Simulation summary

At the HISS level, beta-MnO2 (P42/mnm) shows a calculated min. direct gap of 2.534 eV and a maximum atom-resolved spin moment of 2.570 μB. Experiment gives it a band gap of 0.25 eV (pyrolusite) and an ordered moment of 2.34 μB (rutile, for Mn, neutron scattering). At the PBEsol level, Ba4CuAuSb2 (P4/mmm) shows a stiffness matrix element C33 of 62.90 GPa, a stiffness matrix element C44 of 16.36 GPa, a VRH Poisson's ratio of 0.278, a polycrystalline longitudinal elastic wave velocity v_l of 3.007 km/s, a transverse acoustic velocity v_T in polycrystalline form of 1.668 km/s and an elastic Debye temperature θ_D of 171.6 K. At the DD-PBE0 level, LiCaCl3 (lithium calcium chloride) (Cmc21, #36) ([001], [010] shear strain component = +3.38%) shows a calculated electronic band gap of 8.18 eV. According to r2SCAN, Al4As4BP (Imm2, #44) has a V/N of 20.5 Å3/atom. At the OFR2 level, YAuSi (yttrium gold silicide) (P63/mmc, #194) shows a V/N of 20.2 Å3/atom. When YAuSi (P63mc) is measured, the volume is 20.03 Å³/atom (diffraction). At the EAM (force field) level, the Ni-Cu-Al compound NiCuAl4 (P3m1, #156) (remark: doubtful: it relaxed to a cell whose proportions differ from the given one's by over 8%; without LO-TO splitting) shows a highest phonon wavenumber at q = 0 (without LO–TO splitting) of 296 cm^-1. At the CHGNet 0.3.0 (machine-learned potential) level, AsGeSb3SnZn2 (P1, #1) (at 0.5 GPa) shows a V/N of 28.7 Å3/atom. According to PBEsol+D3, CdN6 (cadmium nitride) (P21/c, #14) (remark: doubtful: it includes the strain energy of another functional's geometry) has a heat of formation of 0.30 eV atom⁻¹. In the lab, CdN6 (Pbca) shows a formation enthalpy of 107.8 kcal/mol (298 K). At the r2SCAN level, MgSe2Te3Zn4 (R3m, #160) shows a heat of formation of -0.73 eV atom⁻¹. At the LDA level, TiNb2AlC3 (titanium niobium aluminum carbide) (R3m, #160) (remark: doubtful: it includes the strain energy of another functional's geometry) shows a heat of formation of -0.39 eV atom⁻¹. At the SevenNet-0 (machine-learned potential) level, Pt3Ni3Zn2 (Pmmm) shows a minimum optical phonon frequency ω_min at the Γ point (imaginary modes negative) of 70.10 cm^-1. According to CAM-B3LYP, CsHgNO3Cl2 (P63/mmc) has a calculated min. direct gap of 8.354 eV. As measured, it has a band gap of 3.1 eV. According to PBEsol, the Sc-Co-Ag compound Sc3CoAg2 (P4/mmm, #123) (biaxial ε_∥ = +0.75%, (001) plane) has a V/N of 17.8 Å3/atom. According to SevenNet-l3i5 (machine-learned potential), UWN4 (uranium tungsten nitride) (P4/mmm, #123) has a minimum optical phonon frequency ω_min at the Γ point (imaginary modes negative) of -212.6 cm^-1. At the r2SCAN level, Ti7FeN2 (titanium iron nitride) (Fm-3m, #225) (remark: not the ground state) shows a stiffness matrix element C44 of 104.0 GPa, a maximum atom-resolved spin moment of 2.921 μB, a VRH Poisson's ratio of 0.254, a polycrystalline longitudinal elastic wave velocity v_l of 7.812 km/s, a transverse acoustic velocity v_T in polycrystalline form of 4.490 km/s and an elastic Debye temperature θ_D of 616.0 K. At the PBEsol level, As5B2In3 (Imm2, #44) (biaxial ε_∥ = +3%, (100) plane) shows a strain energy E_s of 19.43 meV/atom and a half-trace of the in-plane stress tensor (compression negative) of 4.672 GPa.